Simulation summary

Ni2AgCu3 (Pm) was studied in LDA, where its volume equals 12 Å³ per atom.

Within PBE+D4, AuGaSeTe (P4/mmm) is found to have a volume of 22 Å³ per atom.

CdHg2 (P6/mmm) was studied in CHGNet 0.3.0 (machine-learned potential), where its volume equals 25 Å³ per atom.

Within GGA-PBE, YNi2B2C (I4/mmm) (P = 3 GPa) is found to have a volume of 11 Å³ per atom.

Within MACE-MPA-0 (machine-learned potential), Ga2Al2PAs3 (Cm) (ε_[100] = -2%, uniaxial) is found to have a volume of 23 Å³ per atom.

HfNb5C3Ge3 (P3m1) was studied in GGA-PBEsol, where its volume equals 17 Å³ per atom.

Within PET-OMat-S (machine-learned potential), EuSrO2 (P4/mmm) is found to have a volume of 17 Å³ per atom.

SnC (P63/mmc) was studied in PBE+D3(BJ), where its volume equals 22 Å³ per atom.

Within GGA-PBEsol, TiWC (P3m1) (-2% (10-10) biaxial strain) is found to have a volume of 12 Å³ per atom.

Within GGA-PBEsol, Sr2HfTiO6 (I4/m) is found to have a volume of 13 Å³ per atom.

Within r²SCAN, TaMo2N3 (P-3m1) (P = 9 GPa) is found to have a volume of 10 Å³ per atom.

Pb2TiTaO6 (Fm-3m) (P = 4 GPa) was studied in MACE-MPA-0 (machine-learned potential), where its volume equals 13 Å³ per atom.

D023 HfAl3 (I4/mmm) was studied in MACE-MPA-0 (machine-learned potential), where its volume equals 17 Å³ per atom.

GaInN2 (Pmc21) was studied in GGA-PBE, where its volume equals 14 Å³ per atom.

Within GGA-PBE, chalcopyrite AgAlSe2 (I-42d) (-1.5% biaxial strain in the (100) plane) is found to have a volume of 25 Å³ per atom. Experimentally, unstrained AgAlSe2 (I-42d) has a volume of 23.83 Å³/atom (diffraction).

Within GGA-PBEsol, YScAuGa (F-43m) is found to have a volume of 21 Å³ per atom.